{"compound": "lithium bismuth niobium oxide LiBi4Nb3O14", "space_group": "C2/c", "experimental value": "a = 13.035, b = 7.647, c = 12.217 Å (diffraction, on the paper's own axes)", "method": "HSE06", "unit-cell parameter a [Å]": 13.06, "b lattice parameter [Å]": 7.686, "lattice parameter c [Å]": 12.18}
{"compound": "ordered Mg0.4Zn0.6S0.2Te0.8", "space_group": "R3m", "method": "LDA", "Θ_D (elastic) [K]": 221.9}
{"compound": "intermetallic TiNb2Al9", "space_group": "Fmmm", "system": "substitutional Zn on the Al site (ZnAl) (site 4 of 4), 1 of 27 replaced", "method": "HSE06", "density of states N(E) averaged over approximately E_F ± 0.4 eV [states/eV per atom]": 0.252}
{"compound": "intermetallic CaZnIn", "space_group": "P31m", "system": "neutral missing Zn atom (VZn), 27-atom simulation cell, with respect to the elemental phases", "method": "r2SCAN", "formation energy E_f [eV]": 0.97}
{"compound": "intermetallic LaNi9In2", "space_group": "P4/mbm", "method": "r2SCAN+rVV10", "mean atomic volume [Å³/atom]": 13.6}
{"compound": "silver gallium aluminum selenide Ag3Ga2AlSe6", "space_group": "I-4", "method": "r2SCAN", "effective mass of electrons [m₀]": 0.12}
{"compound": "BaZrGeO5", "space_group": "C2/c", "system": "substitutional Sb on the Ge site (SbGe), 1 of 4 replaced", "method": "r2SCAN+rVV10", "theoretical largest E_g near the Fermi energy [eV]": 2.079, "theoretical occupied-unoccupied gap [eV]": 0.589}
{"compound": "In2GaP2As", "space_group": "I-4m2", "system": "substitutional Si on the Ga site (SiGa), 1 of 5 replaced", "method": "r2SCAN+D3(BJ)-ATM", "ΔE_sub [eV]": 1.59}
{"compound": "ZnCdMnNbO6", "space_group": "P1", "method": "PBEsol", "theoretical E_gap [eV]": 0.51}
{"compound": "intermetallic Ag5Sn", "space_group": "Cmmm", "system": "(010) facet, slab thickness = 12.1 Å", "method": "PBEsol", "work function [eV]": 4.36}
{"compound": "ordered Ga0.5Al1.5NAs", "space_group": "P3m1", "method": "vdW-DF-cx", "density of states N(E) averaged over approximately E_F ± 0.4 eV [states/eV per atom]": 0.110}
{"compound": "NiS6F2", "space_group": "C2/m", "method": "TM", "theoretical largest E_g near the Fermi energy [eV]": 1.011, "theoretical occupied-unoccupied gap [eV]": 1.011}